* Li2CrBr4 in C2/m, +1.6% biaxial strain in the (010) plane: DFT-HSE06 mh* (harmonic average over directions) 2.709 m0, max. atomic spin moment ms 3.742 μB, energy relative to the unstrained structure 1.087 meV atom⁻¹, mean in-plane normal stress in the tension-positive convention 0.460 GPa
* Sn3SSeTe in Cm, no. 8: DFT-PBEsol ρ 6.124 g/cc, mean nearest-neighbour distance 2.915 Å, cell parameter a 7.355 Å, unit cell dimension b 4.248 Å, lattice parameter c 10.32 Å, lattice angle β of the conventional cell 90.05 degrees
* Ti4MoSe8 in C2/m, no. 12: DFT-PBEsol cell volume per atom 20 A^3/atom
* BeAs2 in C2/c, at 4 GPa: revTPSS (remark: doubtful) conduction-band effective mass 0.17 m0
* Sb2Te3 in P-3m1, no. 164: CHGNet 0.3.0+D3(BJ) (machine-learned potential) cell volume per atom 32 A^3/atom; vs experiment: Sb2Te3 (R-3m): volume 31.97 Å³/atom (302 K, diffraction)
* Ag2ZnGa2S5 in Cm, no. 8, under biaxial strain of -1.5% in the (001) plane, other dimensions fixed: DFT-r2SCAN mh* (harmonic average over directions) 0.803 m0, mean in-plane normal stress in the tension-positive convention -2.459 GPa
* hcp Cu, +1.5% (0001) biaxial strain: DFT-HSE06 calculated band gap 0.0 eV; vs experiment: unstrained Cu (phase not stated): band gap 0 eV (a metal, no gap)
* Ag5Pd5Sn2 in Pmmm, no. 47: DFT-PBEsol calculated band gap 0.0 eV
* CrN2 in P63/mmc, no. 194: MS2 cell volume per atom 8 A^3/atom
* Na3AlF6 in I4/mmm, no. 139, at 20 GPa: DFT-HSE06 relative volume variation -22.92 %
* NbCu2Co in P4/mmm, no. 123: DFT-HSE06 (remark: doubtful: the cell is unstable against strain in DFT) elastic stiffness coefficient c11 205.2 GPa, elastic stiffness coefficient c12 272.9 GPa, elastic stiffness coefficient c13 109.6 GPa, elastic stiffness coefficient c33 241.0 GPa, elastic stiffness coefficient c44 40.71 GPa
* GaBPAs in R3m, no. 160: BEEF-vdW polycrystalline shear wave velocity 3.981 km s⁻¹, θD from the mean sound velocity 503.7 K
* ZrSnPtS6 in P3m1, no. 156, +1% (0001) biaxial strain: DFT (LDA) mh* (harmonic average over directions) 1.556 m0
* TiSnPtTe6 in Cm: DFT-HSE06 calculated band gap 0.3 eV
* Fe5Sn2Si in Cmmm, no. 65: DFT-r2SCAN (remark: not the ground state; doubtful: it includes the strain energy of another functional's geometry) formation energy from the elements 0.3 eV per atom
* TiPt3 in Pmmn, no. 59: DFT-HSE06 N(E) within ~0.2 eV of EF 0.241 states/eV per atom
* Ca2CrO3Cl in P4/nmm, no. 129: rVV10 mh* (harmonic average over directions) 2.652 m0, max. atomic spin moment ms 2.679 μB, spin-orbit-induced magnetic anisotropy energy (positive for an easy axis) 0.002 meV atom⁻¹, uniaxial magnetocrystalline anisotropy constant Ku (positive for easy axis) 0.023 MJ/m³, orbital contribution to the magnetic moment of the most magnetic element -0.029 μB, Hill-averaged shear modulus GH 49.84 GPa
* CdZn3Te4 in I-42m, no. 121: rVV10 (remark: doubtful: it includes the strain energy of another functional's geometry) formation energy from the elements -0.4 eV per atom
* α-Zn3P2 in P42/nmc: SevenNet-0 (machine-learned potential) cell volume per atom 19 A^3/atom; vs experiment: volume 18.59 Å³/atom (diffraction)
* LiYTi2O6 in R3, +0.5% uniaxial strain along [11-20]: DFT-r2SCAN (remark: doubtful) conduction-band effective mass 2.38 m0
* PbHg2SSe2 in P3m1, no. 156: DFT-PBEsol formation energy from the elements -0.2 eV per atom
* H8NC3Cl in P21/c, +1.2% uniaxial strain along [010]: DFT-r2SCAN lowest zone-center optical phonon frequency (negative if imaginary) 34.53 cm⁻¹, average ε∞ 2.439, n_avg (long-wavelength limit, mean over directions) 1.562
* Ta2Ge in I4/mmm, on the lattice of Ta2Sn: MS-B86bl N(E) within ~0.2 eV of EF 0.468 states/eV per atom, average Fermi velocity 5.186 10⁵ m/s
* B2 PdAl in Pm-3m, no. 221, uniaxial [111] strain of +0.5%: rMS-RPBEl cell volume per atom 14 A^3/atom
* Sn2Te2Se in Cmc21, no. 36, uniaxial [100] strain of -0.75%: DFT-PBEsol longest Se bond length in the first coordination shell 2.994 Å, mean lateral strain ε_lat 0.297 %
* RhFe7 in Fm-3m, no. 225, using the RhNi7 cell parameters: r2SCAN+rVV10 N(E) within ~0.2 eV of EF 0.799 states/eV per atom, DOS spin polarization near EF -64.54 %, max. atomic spin moment ms 2.844 μB
* Co2Pt3Ni3 in Pm, no. 6: rev-vdW-DF2 magnetic moment 0.9 Bohr magnetons per atom
* Sr2PbH8 in C2/m, on the lattice of Sr2SnH8: DFT-r2SCAN mean nearest-neighbour distance 2.100 Å, average distance from the Pb site to its 6 nearest neighbors 1.939 Å
* MgCdSSe in R3m, no. 160, uniaxial [0001] strain of -0.75%: DFT-HSE06 mean lateral strain ε_lat 0.217 %
* Hg4S2SeTe in P-4m2: DFT-r2SCAN formation energy from the elements -0.2 eV per atom
* PuIr3B2 in P6/mmm, no. 191: MACE-MPA-0 (machine-learned potential) (remark: without LO-TO splitting) top zone-centre optical mode 653 cm⁻¹
* CCl3F3Si in C2/m, no. 12, +2.4% [100] uniaxial strain, lateral dimensions fixed: r2SCAN+D3(BJ)-ATM conduction-band effective mass 2.12 m0